Computed values

Within SOGGA, W2Pd3Pt3 (C222) is found to have a volume of 15 Å^3/atom.

Within mBEEF, Ca2SiTe2Se2 (Cmmm) is found to have a volume of 32 Å^3/atom.

Sc5GeSe2S3 (C2/m) was studied in PET-OMAD-S (machine-learned potential), where its volume equals 20 Å^3/atom.

Within PBEsol, PtAu3 (Pmmm) is found to have a volume of 16 Å^3/atom.

Within MACE-MPA-0 (machine-learned potential), rhenium trioxide (P6/mmm) is found to have a volume of 11 Å^3/atom. In experiments on ReO3 (Pm-3m), the volume is 13.02 Å³/atom (diffraction).

indium phosphate (I-4) was studied in PBEsol, where its volume equals 17 Å^3/atom. Measurements on InPO4 (Cmcm) find a volume of 11.75 Å³/atom (diffraction).

Within SevenNet-0 (machine-learned potential), In2GaAl2As5 (C2) is found to have a volume of 26 Å^3/atom.

Within r2SCAN, SnGe4CSi2 (P1) is found to have a volume of 20 Å^3/atom.

Zr3NiCu2Al3 (P-62m) was studied in r2SCAN, where its volume equals 16 Å^3/atom.

Within PBEsol, Ga3BP4 (Amm2) is found to have a volume of 19 Å^3/atom.

CsCuCdS2 (Cmme) was studied in r2SCAN+rVV10, where its volume equals 26 Å^3/atom.

Within HSE06+D3, ScSeCl (Pmmn) is found to have a volume of 25 Å^3/atom.